Computed values

amorphous form of InGaZnO4, O atom (neighbours Ga at 1.90 Å (which has 4 O), In at 2.13 Å (5 O), In at 2.14 Å (5 O); 2.67 Å from the defect) at an O vacancy (charge 0; the missing O was bonded to 1 In, 1 Ga and 1 Zn; nearest metals In at 1.8 Å, Zn at 1.9 Å, Ga at 2.3 Å, In at 2.9 Å and In at 3.5 Å)
functional: HSE06 ΔSCF on r2SCAN geometries
remark: not checked against measurements; a learned potential made the glass
core-level O 1s binding-energy shift (relative to its element's mean in the defect-free film): 0.34 eV

amorphous In-Ga-Zn-O (In:Ga:Zn = 1:1:2), O atom (neighbours Zn at 1.92 Å (which has 4 O), In at 2.13 Å (5 O), Ga at 2.16 Å (4 O), In at 2.21 Å (6 O); 2.45 Å from the defect) at an O vacancy (charge 0; the missing O was bonded to 2 Ga and 1 Zn; nearest metals Ga at 1.6 Å, Ga at 1.6 Å, Zn at 2.4 Å, Zn at 3.2 Å and Zn at 3.6 Å), spectral broadening 1 eV, measured ZnO peak used as the energy calibration standard
functional: r2SCAN with a full core hole
remark: not checked against measurements; a learned potential made the glass
peak cross-section of the O K-edge absorption (1st of 2 peaks): 1.40 Mb
peak cross-section of the O K-edge absorption (2nd of 2 peaks): 0.74 Mb

Rh in Fm-3m, Zn on Rh's site at the 1/2⟨110⟩ edge dislocation, Burgers vector 1/2⟨110⟩, line along ⟨112⟩, glide plane (111), one defect per 9.3 Å of line
functional: PBEsol
distance from Zn to its nearest atom (in the bulk): 2.68 Å
Löwdin charge of Zn (in the bulk): 1.01 e

a-InGaO (In:Ga = 1:1), O atom (bonded to 3 In and 1 Ga at 1.84 to 2.23 Å), defect-free quenched configuration #3
functional: HSE06 on r2SCAN geometries
remark: such values missed their lab check; a learned potential made the glass
quadrupole coupling C_Q of ¹⁷O: -2.62 MHz

LiPt in P-6m2, no. 187
functional: RPBE
lattice constant a: 2.780 Å
lattice constant c: 4.275 Å
experimental value: a = 2.728, c = 4.226 Å (diffraction)

CoAl in Pm-3m
functional: PBEsol
remark: not checked against measurements
bulk ballistic conductance per area at 300 K (along [10-1]): 0.436 ×10¹⁵ S/m²

W in place of Hf at the 180° domain wall on (010) in polar orthorhombic (Pca21) Hf0.5Zr0.5O2, with the tetragonal pattern kept and the polar layers in register, cations ordered in planes that alternate along c, charge +2, defect at (0, 0, 0) of the non-polar parent's cell, one defect per 53 Å² of wall, wall moving with oxygen staying in its cation tetrahedron
functional: HSE06 on r2SCAN+rVV10 geometries
remark: not checked against measurements; the wall slides freely from some places; uncorrected for its images' field, which can attract the wall
barrier for the wall to step through the defect (easier direction): 0.342 eV
barrier for the wall to step through the defect (harder direction): 0.704 eV
highest overall climb for the wall to pass the defect (easier direction): 0.826 eV
highest overall climb for the wall to pass the defect (harder direction): 0.826 eV

(100) surface of Si0.5Ge0.5 in the 2×1 reconstruction with one Cl at each end of every dimer, etch step (*Ge)(*Si)GeCl2 + HCl(g) → (*Si)GeCl3 + *GeH (HCl breaking the Ge-Ge back bond; once the site has reacted with 1 HCl), at the Ge that starts bonded to Cl at 2.17, Cl at 2.18, Si at 2.41 and Ge at 2.45 Å, whose 2.45 Å bond breaks, 1.22 nm² cell
functional: rev-vdW-DF2//r2SCAN+rVV10
remark: r2SCAN+rVV10 missed its lab check on barriers; includes the strain of a crowded layer; one random arrangement of the alloy
activation barrier (from the adsorbed state): 1.58 eV
transition-state energy (relative to the separated reactants): 1.40 eV
reverse barrier: 1.34 eV
overall barrier (largest rise from any state to a later one): 1.58 eV

amorphous Si4O5N2 network, one HCl molecule, bottleneck geometry for a single cell: centre to nearest atom of the empty glass 2.14 Å, ring composition 7 Si, 3 N and 4 O, shortest guest–glass separation H···O 1.55 Å
functional: rev-vdW-DF2 on r2SCAN+rVV10 geometries
remark: not checked against measurements; a learned potential made the glass; for the intact gas, which may also react with the glass; a lower path may be missing; the top is approximate, as no saddle converged
barrier to permeation (highest point of the easiest path through the glass, relative to the free gas): 2.69 eV
barrier to diffusion (highest point of the easiest path through the glass, relative to the lowest site): 2.80 eV

oxygen vacancy near the Al2O3/GaN(0001) interface, 2.7 Å into the amorphous Al2O3 from interface 1, the Ga face, (0001), of GaN against Al2O3, total charge 0, reaction: the O vacancy + H2 → 2 H on its cations
functional: r2SCAN+rVV10 + transition-state theory with a kT/h prefactor
remark: one path at one site in one model; not checked against measurements
log10 of the zero-point-corrected reverse rate per second (at 125 °C): -8.3
log10 of the zero-point-corrected reverse rate per second (at 400 °C): 0.6

α-cristobalite SiO2(101) with 4.9 Q³ silanols/nm², Cl atom (in ClH2Si; bonded to Si; accepting an H bond from O) of the adsorbed product of the step O-SiMe3* + SiH2Cl2 → O-SiH2Cl* + SiMe3Cl (earlier: SiMe3(NMe2) binds at O-H and loses NMe2 as HNMe2), adsorption density 0.61 nm⁻²
functional: PBEsol ΔSCF on r2SCAN+rVV10 geometries
remark: its lab check passed, but had no case like this; the product may have lower forms
core-level Cl 2p3/2 binding energy (from the vacuum level of the adsorbate-free surface, calibrated to one measured line): 205.92 eV

BN in P6_3mc, no. 186, slip on (10-10) with slip vector [0001], d = 1.47 Å between the atomic planes on either side of the cut
functional: r2SCAN
remark: not checked against measurements; the true top may lie between two points; the crystal came apart on this path, so it's no barrier to slip
unstable stacking fault energy (relaxed only along the normal): 8531 mJ/m²
fraction of the slip at the energy's maximum (relaxed only along the normal): 0.38
greatest restoring stress (relaxed only along the normal): 136.98 GPa

surface reaction SiCl* + H* → HCl* + Si* on the Si-terminated tetragonal WSi2(112) surface
functional: rev-vdW-DF2
Si-Cl distance in the transition state (breaking bond): 2.89 Å
Cl-H distance in the transition state (forming bond): 1.54 Å
magnitude of the transition state's imaginary frequency (rigid slab): 533 cm-1
net Bader charge on the adsorbate in the transition state: -0.14 e
zero-point correction to the forward barrier: -0.13 eV

the gas-phase dissociation AlH2(hmds) → AlH(hmds) + H, hmds: bis(trimethylsilyl)amido
functional: r2SCAN-D4//ωB97X-D3(BJ)
remark: not checked against measurements
bond dissociation energy at 0 K: 3.41 eV

H atom loss from gaseous AlH(OH2) to form Al(OH2)
functional: ωB97M-V//ωB97X-D3(BJ)
remark: not checked against measurements; a structure keeps a stray imaginary mode
bond dissociation energy at 0 K: 3.17 eV

wurtzite-type GaN containing Si at 18.8% of cation sites and charge-balancing cation vacancies at 6.25% of cation sites, 0 GPa, Ga36Si9N48 quasirandom supercell, single configuration, one polar domain
functional: HSE06
remark: not checked against measurements
elastic constant C11: 351 GPa
elastic constant C12: 123 GPa
elastic constant C13: 89 GPa
elastic constant C33: 373 GPa
elastic constant C44: 98 GPa